First-principles data

CoGe₂IrLu (#119), (001) biaxial strain, ε = -1.5% | r²SCAN+SOC | mean density of states in a window of roughly ±0.2 eV centred on EF: 0.348 states/eV per atom | strain energy: 6.342 meV atom⁻¹ | avg. in-plane stress (+ = tension): -4.306 GPa
A15 AlV₃ | BEEF-vdW | mean density of states in a window of roughly ±0.2 eV centred on EF: 1.812 states/eV per atom | electron spin polarization in an energy window around EF: 1.24 % | maximum site-projected spin moment: 0.235 μ_B
GaSn₂ (#12) | DFT-PBEsol | mean density of states in a window of roughly ±0.2 eV centred on EF: 0.473 states/eV per atom | average vF: 11.70 10⁵ m/s | direction-averaged Drude plasma frequency: 10.10 eV | orientation-averaged ρλ product: 6.951 10⁻¹⁶ Ω m²
CaYIrRh3 (R3m), +1.2% shear strain between [0001] and [1-100] | vdW-DF-cx | mean density of states in a window of roughly ±0.2 eV centred on EF: 0.837 states/eV per atom | strain energy: 0.469 meV atom⁻¹ | τ_shear: 0.718 GPa
AlNi₂Pt₂ (#12) | DFT-PBEsol | mean density of states in a window of roughly ±0.2 eV centred on EF: 1.149 states/eV per atom | Hill-averaged shear modulus GH: 71.95 GPa | Young's modulus (Voigt–Reuss–Hill average): 195.4 GPa | Poisson's ratio from the Hill-averaged bulk and shear moduli: 0.358 | polycrystalline longitudinal elastic wave velocity vl: 4.857 km/s | vt (polycrystal): 2.284 km/s
AgCl₆KSb (#5) | WC (remark: doubtful: the average over energy may be far from the value at the Fermi level itself, and can even change the other way) | mean density of states in a window of roughly ±0.2 eV centred on EF: 0.611 states/eV per atom
L12 PdCu3 (Pm-3m), at 1.5 GPa | r²SCAN-L | mean density of states in a window of roughly ±0.2 eV centred on EF: 0.379 states/eV per atom | average vF: 6.996 10⁵ m/s
C₄Si₃W (#38), (001) biaxial strain, ε = -3% | DFT-HSE06 | mean density of states in a window of roughly ±0.2 eV centred on EF: 0.119 states/eV per atom | strain energy: 25.02 meV atom⁻¹ | avg. in-plane stress (+ = tension): -12.57 GPa
IrMo₃ (#223), P = 2.5 GPa | DFT-PBEsol | mean density of states in a window of roughly ±0.2 eV centred on EF: 1.095 states/eV per atom
GeMnSr (#129), uniaxial [001] strain of +2% | OFR2 | mean density of states in a window of roughly ±0.2 eV centred on EF: 0.594 states/eV per atom | electron spin polarization in an energy window around EF: -39.68 % | maximum site-projected spin moment: 2.502 μ_B; vs lab value: unstrained GeMnSr (P4/nmm): ordered moment 3.29 μB (powder, for Mn, neutron diffraction)
3R-NbS₂ (#160), +3% shear, axes [112̄0] and [0001] | GFN1-xTB (tight binding) (remark: doubtful: it relaxed to a cell whose proportions differ from the given one's by over 8%) | mean density of states in a window of roughly ±0.2 eV centred on EF: 1.404 states/eV per atom | average vF: 1.180 10⁵ m/s | strain energy: -0.760 meV atom⁻¹ | τ_shear: -0.436 GPa
A15 IrV₃ (#223) | mTASK | mean density of states in a window of roughly ±0.2 eV centred on EF: 0.398 states/eV per atom
HfSi₂Ti (#38) | DFT-r2SCAN | mean density of states in a window of roughly ±0.2 eV centred on EF: 0.292 states/eV per atom | average vF: 3.983 10⁵ m/s | direction-averaged Drude plasma frequency: 3.270 eV | orientation-averaged ρλ product: 23.84 10⁻¹⁶ Ω m²
HfTa3C4 (Cmmm) | WC | mean density of states in a window of roughly ±0.2 eV centred on EF: 0.302 states/eV per atom
MoNiGa (I4mm) | DFT-HSE06 | mean density of states in a window of roughly ±0.2 eV centred on EF: 0.427 states/eV per atom | average vF: 5.682 10⁵ m/s | Hill-averaged shear modulus GH: 83.77 GPa | Young's modulus (Voigt–Reuss–Hill average): 221.7 GPa | single-crystal elastic constant C11: 317.7 GPa | single-crystal elastic constant C12: 144.7 GPa
AlPd₂Ta (#123), (001) biaxial strain, ε = +2% | DFT (LDA) | mean density of states in a window of roughly ±0.2 eV centred on EF: 0.602 states/eV per atom | average vF: 5.395 10⁵ m/s | strain energy: 6.757 meV atom⁻¹ | avg. in-plane stress (+ = tension): 3.776 GPa
La₂ScZn₃ (#123) | r²SCAN+SOC | mean density of states in a window of roughly ±0.2 eV centred on EF: 0.963 states/eV per atom
IrPt (P4/nmm) | DFT-r2SCAN | mean density of states in a window of roughly ±0.2 eV centred on EF: 1.084 states/eV per atom | average vF: 4.648 10⁵ m/s | Hill-averaged shear modulus GH: 130.8 GPa | Young's modulus (Voigt–Reuss–Hill average): 344.7 GPa | single-crystal elastic constant C11: 533.1 GPa | single-crystal elastic constant C12: 193.1 GPa
AuInPdTi (#216), at the lattice parameters of TiPdCuIn | r²SCAN+D3(BJ)-ATM+SOC | mean density of states in a window of roughly ±0.2 eV centred on EF: 0.516 states/eV per atom | average vF: 4.514 10⁵ m/s
NiSe2 (P-3m1), -2.4% biaxial strain in the (0001) plane | r²SCAN+D3(BJ) | mean density of states in a window of roughly ±0.2 eV centred on EF: 0.445 states/eV per atom | average vF: 4.915 10⁵ m/s | strain energy: 13.20 meV atom⁻¹ | avg. in-plane stress (+ = tension): -4.843 GPa
CoCu₂In₂ (#156), P = 8 GPa | DFT-r2SCAN | mean density of states in a window of roughly ±0.2 eV centred on EF: 0.426 states/eV per atom | electron spin polarization in an energy window around EF: -36.84 %
GeSi₇ (#146) | GFN1-xTB (tight binding) | mean density of states in a window of roughly ±0.2 eV centred on EF: 0.119 states/eV per atom
AgAl₂Li (#123), at the lattice parameters of PdAgAl₂ | DFT-HSE06 | mean density of states in a window of roughly ±0.2 eV centred on EF: 0.263 states/eV per atom | average vF: 9.429 10⁵ m/s
BaInPd (#187) | r²SCAN+rVV10 | mean density of states in a window of roughly ±0.2 eV centred on EF: 0.792 states/eV per atom | average vF: 4.569 10⁵ m/s
NiRh₂Ta (#123) | DFT (LDA) | mean density of states in a window of roughly ±0.2 eV centred on EF: 0.825 states/eV per atom | average vF: 2.839 10⁵ m/s
Mo4RhPt3 (Amm2) | OFR2 | mean density of states in a window of roughly ±0.2 eV centred on EF: 0.596 states/eV per atom
GaMnNi₂ (#123), at the lattice parameters of MnIr₂Ga | DFT-PBEsol | mean density of states in a window of roughly ±0.2 eV centred on EF: 0.680 states/eV per atom | average vF: 3.550 10⁵ m/s | electron spin polarization in an energy window around EF: -39.01 % | maximum site-projected spin moment: 3.697 μ_B; vs lab value: unstrained GaMnNi2 (L2_1 austenite, Fm-3m): ordered moment 3.84 μB (for Mn, neutron diffraction)
CNbRuTa (#187) | HSEsol | mean density of states in a window of roughly ±0.2 eV centred on EF: 0.472 states/eV per atom
CMo₂ (#58), at the lattice parameters of Nb₂C | r²SCAN+D3(BJ)+SOC | mean density of states in a window of roughly ±0.2 eV centred on EF: 0.612 states/eV per atom
AlMo₅W₂ (#139) | DFT-r2SCAN | mean density of states in a window of roughly ±0.2 eV centred on EF: 0.650 states/eV per atom
V3C2N (Immm), +1.5% biaxial strain in the (001) plane | DFT-PBEsol | mean density of states in a window of roughly ±0.2 eV centred on EF: 0.629 states/eV per atom | strain energy: 7.922 meV atom⁻¹ | avg. in-plane stress (+ = tension): 9.687 GPa
Cu₂NbSi₄Ta (#99) | optPBE-vdW | mean density of states in a window of roughly ±0.2 eV centred on EF: 0.207 states/eV per atom